First-principles data

Calculations on the V_W (q = 0) defect in WTeO6 (R-3, No. 148) (+1% biaxial strain in the (0001) plane of the ordered structure, 32-atom supercell) with LDA yield a calculated widest gap near the Fermi level of 0.299 eV and a calculated gap between filled and empty levels of 0.000 eV.
Calculations on LaSc2BiO6 (Pmm2, No. 25) with PBEsol yield a volume of 14.7 Å³ per atom.
Calculations on the V_Sb (q = 0) defect (next to 1 Se and 5 Te) in a sheet of Bi2Sb2Se3Te3 (20-atom simulation cell) with LDA (remark: doubtful) yield a work function of 5.93 eV.
With PBEsol, we obtain for the P_C defect in a sheet of C (1.39% P substitution) (remark: doubtful) a work function of 4.26 eV.
Calculations on NiSbS (P2_13, No. 198) with PET-OMat-S (machine-learned potential) yield a volume of 17.5 Å³ per atom. Measurements on it find a volume of 16.95 Å³/atom (diffraction).
Calculations on a freestanding sheet of TaSnSe4 (P2/m, No. 10) (layer count 1) with PBE+D3(BJ) yield a formation energy of -0.43 eV per atom.
Calculations on Sb3GaSeS3Te2 (Cm, No. 8) with vdW-DF-C09 yield a formation energy of -0.37 eV per atom.
Calculations on a neutral N vacancy (site 2 of 2) in beta-Si3N4 (P63/m) (28-atom cell, Si-rich) with PBE yield a formation energy of 3.39 eV.
Calculations on Co3NiSi4 (R3, No. 146) with SCAN yield a density of states within about 0.4 eV of the Fermi level of 0.331 states/eV per atom.
With PBE+D3(BJ), we obtain for a (11-20)-oriented GaAlNAs surface (P3m1, No. 156) (7.2 Å thick film) a calculated band gap of 0.50 eV.
Calculations on a neutral Si vacancy in WSiC2 (P3m1) (36-atom cell, from the pure elements) with PBEsol yield a formation energy of 4.52 eV.
With PBE, we obtain for the V_Sb (q = 0) defect (8-fold site) in Hf2GaSb3 (P-4m2, No. 115) (24-atom simulation cell) a density of states within about 0.4 eV of the Fermi level of 0.464 states/eV per atom.
With PET-OMAD-S+D3(BJ) (machine-learned potential), we obtain for Cd3Hg2SeTe4 (I-4m2, No. 119) a shear modulus (Hill average) of 10.80 GPa, a Young's modulus (Hill average) of 30.13 GPa, an elastic constant C11 of 67.13 GPa, an elastic constant C12 of 31.98 GPa, an elastic constant C13 of 43.73 GPa and an elastic constant C33 of 54.34 GPa.
Calculations on a (11-20)-oriented AuCu surface (P-6m2, No. 187) (5.7 Å thick film) with PBE yield a surface energy of 0.97 J/m².
With PBEsol, we obtain for a (10-10) thin film of GaN (roughly 14 Å in thickness, outermost Ga sites occupied by Al) an electron affinity of 3.76 eV.
With r2SCAN, we obtain for a (110) thin film of CoFe (ca. 12 Å thick) a magnetic moment of 2.38 μB per atom.